- Ru6CoSi7 in P4/mmm: MACE-MPA-0 (machine-learned potential) volume 12.3 Å³ per atom
- CoSc2O in R-3m, uniaxial [0001] strain of -2%: DFT (PBEsol) volume 13.1 Å³ per atom
- Mg2ScNi9 in R-3m, -1% biaxial strain parallel to (0001): PET-OMat-S (machine-learned potential) volume 12.7 Å³ per atom
- Hf7Mo in I4/mmm: r2SCAN meta-GGA volume 21.0 Å³ per atom
- ScHI2 in R3m: HSE06+D3 volume 24.0 Å³ per atom
- In3AlNP3 in P3m1: MS-B86bl volume 22.1 Å³ per atom
- WPt3 in P63/mmc: r2SCAN meta-GGA volume 15.3 Å³ per atom
- Sr3Ca3As4Sb2 in P-62m: PET-OMAD-S+D3(BJ) (machine-learned potential) volume 28.3 Å³ per atom
- CoNi5Cu4 in P4/mmm: SOGGA volume 10.6 Å³ per atom
- CsCdCl2Br in P4/mmm: HSE06 hybrid DFT volume 31.2 Å³ per atom
- BiTe in Fm-3m, +1.5% biaxial strain parallel to (001): r2SCAN+D3(BJ) volume 34.0 Å³ per atom; vs experiment: unstrained BiTe (Fm-3m): volume = 33.85 Å³/atom (diffraction)
- BaVAsO6 in P312: MS0 volume 13.9 Å³ per atom
- YNi4GaAl2 in R-3m: HSE06 hybrid DFT volume 14.4 Å³ per atom
- ZnAs2 in Pna21: DFT (PBEsol) volume 23.1 Å³ per atom; vs experiment: ZnAs2 (P21/c): volume = 23.29 Å³/atom (diffraction)
- BeHg4Se5 in I-4, -0.8% biaxial strain parallel to (100): SOGGA volume 25.5 Å³ per atom
- PbGe3Te4 in R3m, pressure: 2 GPa: PET-OMat-S (machine-learned potential) volume 29.4 Å³ per atom